compound  symmetry  system  theory  remark  result  measured
roquesite (copper indium disulfide)  -  (1 1 0)-oriented surface, 5.8 Å film  PBEsol  -  average nearest-neighbor distance 2.273 Å; film thickness t from the outermost nuclear positions 4.215 Å; smallest interatomic separation 2.195 Å  -
ordered In0.5Ga0.25Al0.25P  P-42m, no. 111  neutral point defect Va(Ga), 32-atom cell  PBE  doubtful: the moment doesn't fit the electron count, so bands are partly filled on this k-mesh  calculated largest energy gap near the Fermi level 1.076 eV; calculated electronic gap between occupied and empty levels 0.000 eV  undoped In0.5Ga0.25Al0.25P (alloy, F-43m): band gap = 2.25 eV (disordered alloy, at direct-indirect crossover composition)
VNbC2(11-20) surface  P-6m2, no. 187  8.8 Å film  PBE  -  electron work function 3.6 eV  -
pyrite-type iridium(IV) oxide  -  point defect Fe(Ir), 1 in 8  PBEsol  -  length of lattice vector a 4.841 Å; average distance from the impurity site to the 6 nearest atoms 1.927 Å; ΔV/V (per-atom volumes) -2.168 %  -
MnP-type zirconium monotelluride  -  -  PET-MAD-S 1.6 (machine-learned potential)  -  atomic volume 25 Å³ per atom  volume = 24.20 Å³/atom (293 K, diffraction)
fluorite-type cobalt disilicide  Fm-3m, no. 225  point defect Zn(Co), 1 in 8  PET-OMat-S (machine-learned potential)  -  substitution energy 2.3 eV  -
romarchite (tin(II) oxide)  -  two-dimensional crystal, 4 layers  PBE+D3  -  EA 3.9 eV  SnO (P4/nmm): electron affinity = 3.8 eV (printed film about 4 nm thick, UPS)
ordered NaBiS1.5Te0.5(0 1 0) surface  Cm, no. 8  8.3 Å film  LDA  -  EA 3.5 eV  -
rock-salt ScP  Fm-3m  (001) surface, 8.0 Å film  r2SCAN  -  density of states within about 0.2 eV of the Fermi energy 0.071 states/eV per atom  -
ordered Ta0.5Nb0.5N  P-3m1, no. 164  neutral point defect Va(N) (next to 6 Nb), under +1.2% of biaxial strain in the (0001) plane, 32-atom cell  PBE  -  mean outward NN displacement Δr around the defect -0.007 Å; greatest distance moved by any host atom 0.039 Å  -
CdSiBi2(1 1 0) surface  I-42d, no. 122  6.9 Å film  HSEsol  -  VBM depth below vacuum 4.7 eV  -
CoPtSi2(0 0 1) surface  P2_1, no. 4  4.8 Å film  PBE  -  density of states within about 0.2 eV of the Fermi energy 0.587 states/eV per atom  -
BeZn2F6  C222, no. 21  -  PBE+D3(BJ)  doubtful  hole conductivity effective mass (directional harmonic mean) 3.933 mₑ  -
CoF2 (cobaltous fluoride)  P4_2/mnm, no. 136  point defect Fe(Co), under -1.6% of biaxial strain in the (001) plane, 1 in 8  PBEsol  -  net spin magnetization integrated over the cell 25 Bohr magnetons; max. atomic spin moment ms 3.497 Bohr magnetons  -
ordered PbS0.5Se0.5  R-3m, no. 166  -  HSE06@PBE  -  calculated energy band gap 0.8 eV  PbS0.5Se0.5 (alloy, Fm-3m): band gap = 0.33 eV (300 K)
ordered Ga0.75Al0.25As0.75Sb0.25  Pmm2, no. 25  -  PW91  -  calculated energy band gap 0.1 eV  -
Ta5NbN6  Pm, no. 6  neutral point defect Nb(Ta) (site 3 of 5), 24-atom cell  PBEsol  doubtful  density of states within about 0.4 eV of the Fermi energy 0.117 states/eV per atom  -
TiSi  -  (100) film, about 7 Å thick, with V for the outermost Ti  PBEsol  -  net spin moment 0.0 μB per atom  -
ordered Ge1.5SnSi0.5N4  C2, no. 5  -  PBE  -  average distance from Si to its 4 nearest neighbors 1.768 Å; average distance from Sn to its 4 nearest neighbors 2.056 Å  -
xenotime-type scandium(III) phosphate  -  -  LDA  -  atomic volume 10 Å³ per atom  volume = 10.43 Å³/atom (diffraction)
pyrite-type nickel disulphide  Pa-3, no. 205  point defect Se(S), 1 in 16  r2SCAN  -  density of states within about 0.4 eV of the Fermi energy 0.699 states/eV per atom  -
InAl5N6  Cm  Sn substituting for Al (site 5 of 5), 1 in 15  PBE+D3  doubtful: it includes the strain energy of another functional's geometry  substitution energy 5.2 eV  -
Mg5Cd2O7  C2/m, no. 12  neutral point defect Va(O) (site 4 of 4), 42-atom cell  HSE06@PBE  -  calculated largest energy gap near the Fermi level 2.960 eV; calculated electronic gap between occupied and empty levels 2.960 eV  -
ordered Hf0.5Ti0.5S2  Pc, no. 7  -  PBE  -  length of lattice vector a 5.970 Å; lattice constant b 6.245 Å; c-axis length 6.026 Å; calculated density 5.243 g/cc; average nearest-neighbor distance 2.453 Å; ∠(a, c) of the conventional cell 90.83 degrees  -